First-principles data

[PET-OMat-S (machine-learned potential)] TbFe4Au (space group F-43m): polycrystalline longitudinal sound velocity = 4.274 km/s, transverse acoustic velocity vT in polycrystalline form = 2.335 km/s, θD from the mean sound velocity = 313.8 K
[r2SCAN] tetragonal Ag5F4I (space group I4/m), +2.25% biaxial strain in the (001) plane: V/N = 17.7 A^3/atom
[PBEsol] tetragonal Na2TlCl5 (space group I4mm) (remark: doubtful): hole conductivity effective mass (directional harmonic mean) = 6.285 m₀
[HSE06] orthorhombic Mg5Ag6Pb (space group Immm): mean density of states in a window of roughly ±0.4 eV centred on EF = 0.232 states/eV per atom
[MN15] rhombohedral LiNbO3 (lithium niobate) (space group R3m): V/N = 12.0 A^3/atom; vs experimental value: LiNbO3 (R3c): volume = 10.62 Å³/atom (293 K, diffraction)
[r2SCAN-L] trigonal Hf6CN2 (space group P-31m) (remark: doubtful: it includes the strain energy of another functional's geometry): formation energy from the elements = -1.15 eV/atom
[r2SCAN] tetragonal Sn3SeTe2 (space group I4/mmm): V/N = 30.7 A^3/atom
[HSE12] tetragonal V5Se2 (space group I4/mmm), on the lattice of Nb5Se2: calculated VBM–CBM gap = 0.00 eV
[r2SCAN+rVV10] monoclinic Sn2H2Cl4 (space group P21/c), at 1 GPa (remark: doubtful): CBM effective mass = 1.37 m₀
[MACE-MPA-0 (machine-learned potential)] rhombohedral GdInSe2 (space group R-3m): lowest optical phonon frequency at Γ (imaginary shown as negative) = 38.16 cm⁻¹
[LDA] cubic WIrCoCu (space group F-43m) (remark: doubtful): mean density of states in a window of roughly ±0.2 eV centred on EF = 0.781 states/eV per atom, largest on-site spin moment = 0.710 Bohr magnetons
[LDA] trigonal Cd2ZnS2Te (space group P3m1): Voigt–Reuss–Hill shear modulus = 18.01 GPa, Hill Young's modulus EH = 49.70 GPa, single-crystal elastic constant C11 = 94.27 GPa, single-crystal elastic constant C12 = 53.92 GPa, single-crystal elastic constant C13 = 51.44 GPa, single-crystal elastic constant C33 = 121.9 GPa
[PBEsol] trigonal Al6As5Sb (space group P3m1) (remark: doubtful): static dielectric constant = 12.0
[r2SCAN] Hf3Co (space group Cmcm): V/N = 19.1 A^3/atom
[HSE06+D3] orthorhombic Ge2H6O2S (space group Cmcm): calculated lowest direct bandgap = 4.346 eV, hole conductivity effective mass (directional harmonic mean) = 1.569 m₀
[LAK] orthorhombic TiMo2TaSi4 (space group Pmm2), -2.4% biaxial strain in the (100) plane: calculated VBM–CBM gap = 0.00 eV